Calculated properties

Calculations on Ta$_2$Mg$_2$O$_7$ in #14 with r²SCAN yield an atomic volume of 12.4 A^3/atom.

With r2SCAN+rVV10, we obtain for brannerite-type cadmium metavanadate an atomic volume of 11.7 A^3/atom. Measurements on it find a volume of 12.01 Å³/atom (diffraction).

With r²SCAN, we obtain for Sc$_4$S in #166 an atomic volume of 22.8 A^3/atom.

Calculations on Al$_8$SbAs$_7$ in #216 with HSE yield an atomic volume of 23.7 A^3/atom.

With r2SCAN+rVV10, we obtain for W$_{17}$ZrSe$_{36}$ in #187 an atomic volume of 20.8 A^3/atom.

Calculations on rubidium metatitanate (Rb$_2$TiO$_3$) in #64 with r2SCAN+rVV10 yield an atomic volume of 19.4 A^3/atom.

Calculations on GaMg$_2$ in #190 with r²SCAN yield an atomic volume of 19.7 A^3/atom. When it is measured, the volume is 20.15 Å³/atom (diffraction).

With HSE06+D3, we obtain for NbCu$_3$Te$_2$S$_2$ in #35 an atomic volume of 22.1 A^3/atom.

With r²SCAN, we obtain for Be3P2 in Ia-3 (no spin) an atomic volume of 13.2 A^3/atom.

With optB86b-vdW, we obtain for PbCa$_3$S$_4$ in #166 an atomic volume of 23.6 A^3/atom.

With r2SCAN+rVV10, we obtain for TmSmO$_3$ in #62 an atomic volume of 13.9 A^3/atom.

Calculations on Ag2BeSnS4 in I-42m with r2SCAN+rVV10 yield an atomic volume of 20.8 A^3/atom.

Calculations on GaCd$_2$AgS$_4$ in #121 with r2SCAN+rVV10 yield an atomic volume of 23.1 A^3/atom. Experimentally, GaCd2AgS4 (Pmn21) has a volume of 23.30 Å³/atom (293 K, diffraction).

Calculations on Ti$_2$BaAs$_2$O in #123 with LDA yield an atomic volume of 18.7 A^3/atom.

With r²SCAN, we obtain for zinc-blende indium(III) antimonide an atomic volume of 35.3 A^3/atom. Experimentally, InSb (F-43m) has a volume of 33.98 Å³/atom (diffraction).

Calculations on PbFCl-type LaSeF in P4/nmm with r²SCAN yield an atomic volume of 20.6 A^3/atom.